Computed values

Q: What does DFT (PBEsol) give for Ta2Nb2C3 (R3m)?
A: The minimum optical phonon frequency ω$_{min}$ at the Γ point (imaginary modes negative) is 74.49 cm^-1.

Q: What does SCAN give for C$_{2}$Si (P3m1) (remark: doubtful: it includes the strain energy of another functional's geometry)?
A: The ΔE$_{f}$ is 0.2 eV per atom.

Task: estimate the DFT (PBEsol) result for the (11-20) surface of InAlO$_{3}$ (R3c) (7.7 Å film).
Answer: ionization energy 6.6 eV

Q: What does DFT (r2SCAN) give for a neutral interstitial fluorine atom in alpha-CsCl (Pm-3m) (32-atom cell, Cl-rich)?
A: The ΔE$_{f}$ is -0.6 eV.

Task: estimate the DFT (PBEsol) result for zirconium substituting for hafnium in Hf$_{2}$CN (R-3m) (1 in 14).
Answer: density of states N(E) averaged over approximately E$_{F}$ ± 0.4 eV 0.220 states/eV per atom

Q: What does rVV10 give for VNi$_{3}$Te$_{8}$ (C2/m)?
A: The density of states N(E) averaged over approximately E$_{F}$ ± 0.4 eV is 0.674 states/eV per atom, the spin polarization around the Fermi energy is 19.29 % and the highest spin moment of any atom is 1.610 Bohr magnetons.

Q: What does HSE06@PBE give for a free-standing 2D crystal of 1T-HfS$_{2}$ (P-3m1) (3 layers)?
A: The computed VBM–CBM gap is 2.0 eV.
Measurements on bulk HfS2 (1T octahedral layered, P-3m1) find a band gap of 1.96 eV.

Q: What does DFT (PBE) give for Hf$_{6}$In$_{5}$ (P6$_{3}$/mmc)?
A: The crystallographic density D$_{x}$ is 10.91 g/cc, the ⟨d$_{NN}$⟩ is 3.011 Å, the a-axis lattice constant is 9.808 Å, the c-axis lattice parameter is 6.012 Å and the average nearest-neighbor distance around Hf (CN = 11) is 3.134 Å.

Q: What does DFT (PBE) give for ordered CdS$_{0.5}$Se$_{0.5}$ (P3m1)?
A: The a-axis lattice constant is 4.292 Å and the c-axis lattice parameter is 7.007 Å.

Task: estimate the DFT (PBE) result for GaB$_{5}$Sb$_{5}$As (Cm).
Answer: volume 19 Å³ per atom

Task: estimate the DFT (PBE) result for the (001) surface of SrRuO3 (Pnma) (11.2 Å film) (remark: doubtful: differences from other cells or methods may come from unequal k-meshes, smearings or other settings).
Answer: highest spin moment of any atom 1.019 Bohr magnetons

Task: estimate the DFT (PBEsol) result for phosphorus substituting for selenium (next to 2 Mo and 1 W) in a sheet of ordered W$_{0.5}$Mo$_{0.5}$Se$_{2}$ (1 in 24).
Answer: a-axis lattice constant 3.263 Å, length of lattice vector b 5.654 Å, distance between the outermost atomic planes 3.412 Å, average distance from the dopant site to its 3 nearest neighbors 2.438 Å and relative variation of the area per atom -0.388 %

Task: estimate the DFT (r2SCAN) result for carbon substituting for boron (site 2 of 2) in MgAl$_{3}$B$_{8}$ (P6/mmm) (12.5% C).
Answer: density of states N(E) averaged over approximately E$_{F}$ ± 0.4 eV 0.127 states/eV per atom

Q: What does DFT (LDA) give for a free-standing 2D crystal of Ti$_{2}$STe$_{2}$Se (remark: doubtful)?
A: The length of lattice vector b is 12.22 Å.

Task: estimate the DFT (PBEsol) result for In$_{2}$GaPAs$_{2}$ (Imm2).
Answer: volume 25 Å³ per atom

Q: What does r2SCAN+rVV10 give for a film, in (100) orientation, of RuB$_{2}$ (about 7 Å thick, with Ir for the outermost Ru)?
A: The computed VBM–CBM gap is 0.0 eV.

Q: What does BLYP give for FeB-type TiSi (remark: doubtful: it includes the strain energy of another functional's geometry)?
A: The ΔE$_{f}$ is -0.5 eV per atom.
As measured, it has a formation enthalpy of -145 kJ/mol (direct reaction calorimetry).

Q: What does DFT (LDA) give for the (1 1 0) surface of MnCuCdAl (P4mm) (6.0 Å film)?
A: The magnetization M is 0.9 μ_B/atom.

Q: What does DFT (PBEsol) give for the (100) surface of GaAlSb2 (P-4m2) (10.9 Å film)?
A: The ⟨d$_{NN}$⟩ is 2.647 Å, the distance between the top and bottom atomic planes of the slab is 9.226 Å and the shortest interatomic distance is 2.616 Å.

Q: What does DFT (PBEsol) give for titanium substituting for indium in InGa$_{2}$AlO$_{6}$ (R3) (1 in 4)?
A: The a-axis lattice constant is 5.056 Å, the c-axis lattice parameter is 13.55 Å, the average distance from the dopant site to its 6 nearest neighbors is 2.059 Å and the relative change in mean atomic volume is -0.765 %.

Task: estimate the DFT (PBE) result for the (11-20) surface of MgPbSSe (R3m) (8.1 Å film).
Answer: surface energy per unit area 0.3 J/m^2

Q: What does DFT (PBE) give for CoNiAs$_{2}$ (Pnnm)?
A: The volume is 14 Å³ per atom.

Task: estimate the DFT (PBEsol) result for HfGeO$_{4}$ (Pmn2$_{1}$) (remark: doubtful).
Answer: length of lattice vector b 6.149 Å

Q: What does WC give for a tetragonal NbHfO₄(001) slab (I4₁/a) (5.2 Å thick)?
A: The computed VBM–CBM gap is 0.0 eV.